Calculated properties

* AgP2VSe6 (C2): LDA largest spin moment on one atom 2.304 μB
* ScGa2Al3N6 (Cm), neutral nitrogen monovacancy (VN) (site 2 of 6), 36-atom simulation cell: r²SCAN+rVV10 largest spin moment on one atom 0.067 μB
* MnZnPCl (R3m), 2D sheet, 1L nanosheet: PBE+D3(BJ) (remark: not the ground state) largest spin moment on one atom 4.136 μB
* BaZrO3 (I4/mcm), neutral barium monovacancy (VBa), 30-atom simulation cell: PBE largest spin moment on one atom 0.119 μB
* As2FeAlO6 (R3m): LAK largest spin moment on one atom 4.155 μB
* Y2TaNbO8 (C2), neutral niobium on the yttrium site (NbY) (site 1 of 2), 24-atom simulation cell: r2SCAN (remark: doubtful) largest spin moment on one atom 1.047 μB
* rock-salt RbCl, neutral chlorine monovacancy (VCl), 32-atom simulation cell: AM05 largest spin moment on one atom 0.136 μB
* Ti2NbVO8 (P1): r2SCAN (remark: doubtful: the moment doesn't fit the electron count, so bands are partly filled on this k-mesh) largest spin moment on one atom 1.199 μB
* YHo3N4 (Pm-3m): PBEsol largest spin moment on one atom 3.857 μB, energy of mixing from HoN and YN in the Fm-3m structure -1.734 meV/atom
* ReAg2Cl6 (R-3): HSE06@PBE largest spin moment on one atom 2.139 μB
* calcite-type ScBO3 (R-3c), Ge substituting for B, 1 in 8: PBE (remark: doubtful) largest spin moment on one atom 0.339 μB
* DyNiSb (F-43m): r2SCAN largest spin moment on one atom 4.809 μB
* NdYTa2O8 (P2): r²SCANh largest spin moment on one atom 2.688 μB
* NaCoF4(010) (Cmmm), 14.2 Å thick film: PBEsol largest spin moment on one atom 2.940 μB
* BaSrTi2O6 (Cm), nitrogen-for-oxygen substitution (NO) (site 4 of 4), x_N = 8.33%: PBE (remark: doubtful) largest spin moment on one atom 0.499 μB
* Hf2TiVO8 (P2/m): r²SCAN+rVV10 largest spin moment on one atom 1.026 μB
* CuAlCr4S8 (I-4m2): LDA (remark: doubtful: the moment doesn't fit the electron count, so bands are partly filled on this k-mesh) largest spin moment on one atom 3.204 μB; vs measured: CuAlCr4S8 (orthorhombic distorted breathing pyrochlore, Imm2): ordered moment 2.2 μB (for Cr, 2 K, powder neutron diffraction)
* InGaS3 (P1), lead-for-indium substitution (PbIn) (4-fold site), 1/6 substitution: r2SCAN largest spin moment on one atom 0.236 μB
* HfSn2SiO8 (Cmmm), nitrogen-for-oxygen substitution (NO) (next to 1 Si), 1/16 substitution: PBEsol (remark: doubtful) largest spin moment on one atom 0.546 μB
* SrYTiB2O7 (R3): revTPSS largest spin moment on one atom 0.837 μB
* Cr2BrCl5, 2D sheet: HSEsol largest spin moment on one atom 2.958 μB
* Al3N2P (Imm2), neutral nitrogen monovacancy (VN), 30-atom simulation cell: PBE largest spin moment on one atom 0.056 μB
* CuCrS2(11-20) (R3m), 3.5 Å thick film: SCAN largest spin moment on one atom 3.096 μB
* ilmenite TiFeO3, nickel-for-iron substitution (NiFe), 1/8 substitution: PBEsol largest spin moment on one atom 3.332 μB